DFT results

PBEsol+U, on the structure from r2SCAN+U, of the electrons alone, at long wavelengths predicts that fingerite (Cu$_{11}$V$_{6}$O$_{26}$) has a birefringence of 0.174 and a refractive index of 2.395. r2SCAN0, of the electrons alone, at long wavelengths gives PrHfF$_{7}$ in P2$_{1}$ a birefringence of 0.007 and a refractive index of 1.433. HSE06, of the electrons alone, at long wavelengths predicts that orthorhombic perovskite lanthanum scandium oxide has a birefringence of 0.039 and a refractive index of 2.074. Experiment gives LaScO3 (Pnma) a refractive index of 2.11 (film, ellipsometry at 400 nm). r2SCANh, of the electrons alone, at long wavelengths gives NaGaGe$_{2}$O$_{6}$ in C2/c a birefringence of 0.017 and a refractive index of 1.777. HSE06, on the structure from r2SCAN+U, of the electrons alone, at long wavelengths gives Mn$_{4}$Ta$_{2}$O$_{9}$ in P-3c1 a birefringence of 0.065 and a refractive index of 2.068. r2SCANh, of the electrons alone, at long wavelengths gives Ti$_{2}$SnO$_{6}$ in P4$_{2}$/mnm a birefringence of 0.141 and a refractive index of 2.322. HSEsol, of the electrons alone, at long wavelengths gives Rb2AgTaS4 in Fddd a birefringence of 0.254 and a refractive index of 1.932. HSE06, of the electrons alone, at long wavelengths predicts that HgGe(PO$_{4}$)$_{2}$ in C2/m has a birefringence of 0.121 and a refractive index of 1.681. HSE06, of the electrons alone, at long wavelengths gives orthorhombic yttrium indate a birefringence of 0.039 and a refractive index of 2.002. r2SCANh, of the electrons alone, at long wavelengths predicts that PbZrO$_{4}$ in I4$_{1}$/a has a birefringence of 0.187 and a refractive index of 2.344. r2SCANh, of the electrons alone, at long wavelengths gives paraelectric strontium bismuth tantalum oxide in I4/mmm a birefringence of 0.094 and a refractive index of 2.270. Measurements on SrBi2Ta2O9 (Cmc21) find a refractive index of 2.25 (film, at 1064 nm). r2SCANh, of the electrons alone, at long wavelengths predicts that 1:2 ordered perovskite barium magnesium niobium oxide has a birefringence of 0.030 and a refractive index of 2.072. HSE06, on the structure from r2SCAN+U, of the electrons alone, at long wavelengths gives SrNi$_{4}$O$_{8}$ in R-3m a birefringence of 1.042 and a refractive index of 2.414. r2SCANh, of the electrons alone, at long wavelengths gives K2Ta4O11 in R-3c a birefringence of 0.070 and a refractive index of 2.148. r2SCAN, of the electrons alone, at long wavelengths predicts that Al$_{2}$Si$_{2}$O$_{7}$ in C2/c has a birefringence of 0.014 and a refractive index of 1.646. Measurements on Al2Si2O7 (high-pressure phase) find a refractive index of 1.757 (at 589 nm, mean index, synthesised above about 100 kbar, possible OH content). HSE06, on the structure from r2SCAN+U, of the electrons alone, at long wavelengths predicts that β-Mn2V2O7 in C2/m has a birefringence of 0.062 and a refractive index of 2.228.